Simulation summary

BaLaZn2Ge2 (space group P-3m1) by SevenNet-l3i5 (machine-learned potential) => C44 19.67 GPa, polycrystalline Poisson's ratio ν (Hill average) 0.291, polycrystalline longitudinal elastic wave velocity v_l 3.679 km s⁻¹, S-wave velocity of the polycrystalline material 1.998 km s⁻¹, Debye temperature Θ_D from the average sound velocity 224.9 K
A15 Mo₃Ge (space group No. 223) by PET-OMAD-S (machine-learned potential) => bulk modulus B 234 GPa
thallium lithium cadmium oxide TlLiCd₃O₄ (space group No. 8), on the lattice of CsLiCd3O4 by HSE06 => minimum optical phonon frequency ω_min at the Γ point (imaginary modes negative) -39.60 cm⁻¹
V2CrFe (space group Fm-3m) by HSE06 (remark: without LO-TO splitting) => ω_max(Γ) 330 cm⁻¹
A15 V₃Au, -1.6% biaxial strain in the (110) plane by PET-MAD-S 1.6 (machine-learned potential) => minimum optical phonon frequency ω_min at the Γ point (imaginary modes negative) 72.50 cm⁻¹
Co4Al3Ge (space group P4/mmm), -3% biaxial strain in the (001) plane by PBEsol+DMFT => maximum dynamically screened moment of a d shell in the paramagnetic state 0.251 μB, largest instantaneous d-electron local moment 1.339 μB, mass enhancement m*/m 1.464
NaBa2AgBr6 (space group R3), at 1 GPa by DD-r²SCANH => calculated E_gap 5.79 eV
CuO (space group F-43m), -1.2% uniaxial strain along [110] by LDA => atomic volume 10.6 Å^3/atom; vs experiment: unstrained CuO (C2/c): volume = 9.85 Å³/atom (diffraction)
Ca₅MgLa₄ intermetallic (space group No. 10) by r²SCAN => atomic volume 38.6 Å^3/atom
CGe₃Si₆ (space group No. 44) by PET-OMAD-S (machine-learned potential) => atomic volume 18.7 Å^3/atom
ordered Mg₀.₂₅Cd₀.₇₅Se (space group No. 8) by GGA-PBEsol => S-wave velocity of the polycrystalline material 1.700 km s⁻¹, Debye temperature Θ_D from the average sound velocity 188.5 K
Co2N (space group Pnnm), +1.6% biaxial strain in the (001) plane by LDA => atomic volume 8.7 Å^3/atom; vs experiment: unstrained Co2N (Pnnm): volume = 9.52 Å³/atom (diffraction)
VCo3S4 (space group P-43m) by GGA-PBEsol => Hill shear modulus 23.05 GPa, Young's modulus E in the Hill approximation 62.33 GPa, C11 132.9 GPa, C12 38.95 GPa, C44 13.68 GPa, polycrystalline Poisson's ratio ν (Hill average) 0.352
HfZr₂Pd intermetallic (space group No. 123) by GGA-PBEsol => DOS within ~0.2 eV of E_F 0.858 states/eV per atom, average Fermi velocity 3.442 10⁵ m/s, Hill shear modulus 49.52 GPa, Young's modulus E in the Hill approximation 131.4 GPa, C11 201.3 GPa, C12 77.90 GPa
strontium bismuth oxide SrBi₂O₄ (space group No. 12) by r²SCAN+D3(BJ) => minimum optical phonon frequency ω_min at the Γ point (imaginary modes negative) 35.16 cm⁻¹
ordered In₀.₄Ga₀.₄Al₀.₂As (space group No. 119), +1.6% biaxial strain in the (001) plane, other dimensions held by HSE06 => minimum optical phonon frequency ω_min at the Γ point (imaginary modes negative) 51.44 cm⁻¹
cobalt zirconium tantalum silicide Co₄ZrTaSi₄ (space group No. 65), -0.8% biaxial strain in the (001) plane by r²SCAN => longest Ta–neighbour distance in the first coordination sphere 2.997 Å, strain perpendicular to the (001) plane 0.468 %
VMo2 (space group C2/m) by HSE06 (remark: without LO-TO splitting) => ω_max(Γ) 300 cm⁻¹
ordered PbGe₀.₅Sn₀.₅ (space group No. 166) by r²SCAN+SOC => formation energy per atom 0.17 eV per atom
Ti2MoWGe4Si4 (space group C222) by HSE03 => DOS within ~0.4 eV of E_F 0.268 states/eV per atom, highest Γ-point phonon frequency of the simulation cell 407.8 cm⁻¹
ordered Sn₀.₁₂₅Si₀.₃₇₅Ge₀.₅ (space group No. 156) by GFN1-xTB (tight binding) => minimum optical phonon frequency ω_min at the Γ point (imaginary modes negative) 36.61 cm⁻¹
Pd₂AgZn intermetallic (space group No. 225), at 8 GPa by r²SCAN => minimum optical phonon frequency ω_min at the Γ point (imaginary modes negative) 158.9 cm⁻¹
Al₄NPSb₂ (space group No. 6), on the lattice of Al4NPAs2 by rSCAN => DOS within ~0.2 eV of E_F 0.095 states/eV per atom
Ga₃N₂As (space group No. 156) by PET-MAD-S 1.6 (machine-learned potential) => minimum optical phonon frequency ω_min at the Γ point (imaginary modes negative) 39.27 cm⁻¹